Computed values

crystal & space group & system & method & remark & net magnetization [μB per atom] & lab value \\
\hline
GeMoTe3 & R-3 & - & N12-SX & - & 0.60 & - \\
Pd5Co & P-62m & +2.25% biaxial strain in the (10-10) plane, other dimensions held & MS-B86bl & doubtful: the cells may be in different spin or electronic states, so their differences needn't come from the stated change & 0.66 & - \\
CuGeF6 & P-1 & - & r²SCAN+rVV10 & - & 0.12 & - \\
CrRb2H5 & P4/mmm & - & DFT-HSE06 & not the ground state & 0.38 & - \\
ScGdO3 & Pnma & +3% uniaxial strain along [100] & DFT-PBEsol & - & 1.40 & - \\
Mo2CrLi3O6 & C2/m & - & DFT-PBEsol & not the ground state & 0.14 & - \\
NiCo3ScMg & R3m & - & DFT (LDA) & - & 0.53 & - \\
CuNiCo & P3m1 & - & DFT-r2SCAN & - & 0.84 & - \\
Co2TiGe & Fm-3m & - & SCAN & - & 0.50 & saturation moment per atom = 0.485 μB (L2_1 Heusler, 5 K, SQUID magnetometry) \\
PrGaSe2 & Pm & - & PBEsol+SOC & - & 0.49 & - \\
EuGe2 & I4/mmm & - & PBEsol+U+SOC & - & 2.35 & - \\
ZnNiBaCl6 & P312 & - & r²SCAN+rVV10 & - & 0.22 & - \\
CoYF6 & R-3 & - & DFT (LDA) & - & 0.50 & - \\
ZnFe2MnN & P4/mmm & +2% biaxial strain in the (110) plane, other dimensions held & PBEsol+SOC & - & 1.43 & - \\
Gd4O4SeS & C2/m & - & DFT-r2SCAN & - & 2.80 & - \\
FeLaGe & I4_1md & - & r²SCAN+rVV10 & not the ground state & 0.92 & - \\
CuAl2-type FeGe2 & - & - & OFR2 & - & 0.45 & - \\
CrSiTe3 & R-3 & +2.4% uniaxial strain along [1-100] & r²SCAN+D3(BJ) & - & 0.60 & unstrained CrSiTe3 (R-3): saturation moment per atom = 0.56 μB (single crystal, 2 K, vibrating sample magnetometry) \\
TiAu5 & Cmmm & - & HSEsol & - & 0.19 & - \\
Cu7Ti & Fm-3m & on the lattice of TiIr7 & WC & doubtful & 0.10 & - \\
CrMn2Ni & Fm-3m & +3.6% biaxial strain in the (001) plane & DFT (LDA) & doubtful & 0.84 & - \\
Li5Mn & Cmmm & on the lattice of MnPt5 & HSEsol & - & 0.69 & - \\
Mn2Ge & P6_3/mmc & +1% biaxial strain in the (0001) plane, other dimensions held & DFT-HSE06 & - & 2.80 & - \\
MoV2S6 & R-3 & on the lattice of MoSn2S6 & r²SCAN-L & - & 0.44 & - \\